Computed values

When the (110) facet of chalcopyrite silver gallium selenide (4.2 Å thick film) is calculated with SevenNet-0 (machine-learned potential), the specific surface energy is 0.21 J/m^2. When the (001) surface of tetragonal LaC2 (space group I4/mmm) (19.6 Å film) is calculated with PBE+D3(BJ), the calculated E_gap is 0.00 eV. Measurements on bulk LaC2 (I4/mmm) find a band gap of 0 eV (a metal, no gap). When the (11-20) surface of Cd2SeTe (space group P3m1) (9.1 Å film) is calculated with r²SCAN, the EA is 4.02 eV. When AgKO3Si (space group C2/c) is calculated with GGA-PBEsol, the atomic volume is 14.1 Å³/atom. When Al4AsSb3 (space group P-43m) is calculated with PBE+D3(BJ) (remark: doubtful), the mean high-frequency relative permittivity is 11.45 and the n_avg (long-wavelength limit, mean over directions) is 3.384. When Ge11Si (space group P3m1) is calculated with GFN1-xTB (tight binding), the single-crystal elastic constant C33 is 122.5 GPa and the single-crystal elastic constant C44 is 30.77 GPa. We ran GGA-PBE on a neutral nickel monovacancy (V_Ni) in a sheet of nickel gallium sulfide (28-atom supercell, referenced to the pure elements) and found that its defect formation energy is 1.13 eV. We ran GGA-PBE on CuIrO3 (space group R-3c) and found that its atomic volume is 10.7 Å³/atom. We ran GGA-PBEsol on MoNW (space group I-4m2) and found that its electronic DOS in a window of about ±0.2 eV centered on the Fermi energy is 0.646 states/eV per atom. When Nb substituting for W (site 2 of 2) in W3HfS8 (space group P-6m2) (1 in 9) is calculated with PBE+D3(BJ), the electronic DOS in a window of about ±0.4 eV centered on the Fermi energy is 0.200 states/eV per atom. We ran PET-OMat-S (machine-learned potential) on a substitutional zirconium impurity at the hafnium site (Zr_Hf) (site 2 of 3) in Hf5N6Ti (space group P-3m1) (1 of 20 replaced) and found that its substitution energy is 0.02 eV. We ran PBE+D3 on Br substituting for S in wurtzite ZnS (space group P63mc) (under -0.5% of biaxial strain in the (0001) plane, 25% Br) (remark: doubtful) and found that its total spin magnetic moment of the cell is 0.224 Bohr magnetons and its largest on-site spin moment is 0.141 Bohr magnetons.